Within TASK, Sr2GaO3H (I4mm) is found to have a directional harmonic mean hole mass ⟨1/m<sub>h</sub>*⟩⁻¹ of 1.313 mₑ.
NiP (nickel monophosphide) (Cmcm) was studied in GGA-PBEsol, where its lowest zone-center optical phonon frequency (negative if imaginary) equals 79.80 1/cm.
trigonal trimagnesium diantimonide (+0.5% strain applied along the [0001] axis) was studied in r²SCAN, where its lowest zone-center optical phonon frequency (negative if imaginary) equals 77.08 1/cm, its directionally averaged lattice thermal conductivity κ<sub>L</sub> at 300 K equals 1.399 W/m-K, its κ<sub>lat</sub> ⊥ c at 300 K equals 1.315 W/m-K and its average lattice thermal conductivity of the isotopically pure crystal at 300 K equals 1.411 W/m-K. Experiment gives Mg3Sb2 (P-3m1) a thermal conductivity of 1.4 W/(m K) (300 K, lattice part, undoped p-type, approximate). Experiment gives unstrained Mg3Sb2 (P-3m1) a thermal conductivity of 1.55 W/(m K) (single crystal, in the basal plane, steady state below 300 K).
D019 Co<sub>3</sub>W was studied in LDA, where its DOS near E<sub>F</sub> (about ±0.2 eV) equals 0.924 states/eV per atom, its spin polarization near the Fermi level equals -1.61 % and its maximum atom-resolved spin moment equals 0.233 μ_B.
Within HSE, Pd<sub>3</sub>CoMn<sub>2</sub>Ti<sub>3</sub>Zr<sub>3</sub> (Cmm2) is found to have a DOS near E<sub>F</sub> (about ±0.4 eV) of 0.573 states/eV per atom and an alloy formation enthalpy from the P4mm parent compounds ZrTiCoPd and ZrTiMnPd of 11.01 meV atom⁻¹.
Within GGA-PBEsol, CuPt (Pmma) is found to have a DOS near E<sub>F</sub> (about ±0.4 eV) of 1.037 states/eV per atom and a highest Γ-point phonon frequency of the simulation cell of 235.8 1/cm.
Within G0W0+BSE, SnZrBa<sub>2</sub>O<sub>6</sub> (P4/mmm) is found to have a refractive index at λ = 589 nm from the Bethe–Salpeter equation of 2.164.
Ba4H4IBr3 (I4mm) was studied in GGA-PBEsol, where its computed E<sub>g</sub>^dir equals 2.711 eV.
Zn<sub>3</sub>Se<sub>2</sub>Te (Imm2) was studied in WC (remark: without LO-TO splitting), where its top zone-centre optical mode equals 244 1/cm.
Within r2SCANh, ordered Cd<sub>0.5</sub>Zn<sub>0.5</sub>O (P6<sub>3</sub>/mmc) is found to have a computed E<sub>g</sub>^dir of 1.663 eV.
indium orthovanadate-III (+1.6% strain applied along the [100] axis) was studied in DD-r2SCANH, where its computed E<sub>g</sub>^dir equals 5.832 eV.
CuZrGe (P-62m) was studied in GGA-PBEsol, where its V/N equals 15.8 Å^3/atom.
Within r²SCAN, GaAlZn<sub>3</sub>CdAg<sub>2</sub>S<sub>8</sub> (P1) is found to have a static ε<sub>r</sub> of 8.5.
Mg<sub>3</sub>STe<sub>2</sub> (Imm2) was studied in BEEF-vdW, where its V/N equals 30.4 Å^3/atom.
Within SevenNet-l3i5 (machine-learned potential), SnTlScBr<sub>6</sub> (P312) is found to have a V/N of 38.8 Å^3/atom.
Within LAK, NbAlPb<sub>2</sub>O<sub>6</sub> (Fm-3m) is found to have a directional harmonic mean hole mass ⟨1/m<sub>h</sub>*⟩⁻¹ of 0.495 mₑ.
AgLa<sub>2</sub>Si (Fm-3m) was studied in PET-OMAD-S (machine-learned potential), where its lowest zone-center optical phonon frequency (negative if imaginary) equals 83.98 1/cm.
Within MACE-MPA-0 (machine-learned potential), cadmium germanium diphosphide chalcopyrite (-3% biaxial strain in (110), no Poisson relaxation) (remark: without LO-TO splitting) is found to have a top zone-centre optical mode of 372 1/cm.
Within LDA, Ca2ZnO3 (P-3m1) is found to have a computed E<sub>g</sub>^dir of 3.560 eV.
Within GLLB-SC, chalcopyrite silver selenogallate (+1.6% strain applied along the [110] axis) is found to have a computed E<sub>g</sub>^dir of 1.106 eV. When unstrained AgGaSe2 (chalcopyrite, I-42d) is measured, the band gap is 1.8 eV (298 K).
Within HSE, Mg2Hg4Se5Te (P3m1) is found to have a V/N of 29.5 Å^3/atom.
Within r²SCAN, Pt<sub>5</sub>Ta (Cmmm) (remark: without LO-TO splitting) is found to have a top zone-centre optical mode of 178 1/cm.
Within r²SCAN, ordered MgTe<sub>0.25</sub>Se<sub>0.75</sub> (P6<sub>3</sub>mc) is found to have a directionally averaged lattice thermal conductivity κ<sub>L</sub> at 300 K of 10.86 W/m-K, a κ<sub>lat</sub> ⊥ c at 300 K of 10.13 W/m-K, a phonon thermal conductivity along the c-axis at 300 K of 12.30 W/m-K and an average lattice thermal conductivity of the isotopically pure crystal at 300 K of 11.52 W/m-K.
AuYTe<sub>2</sub> (R-3m) was studied in GGA-PBEsol, where its bulk modulus B equals 38 GPa.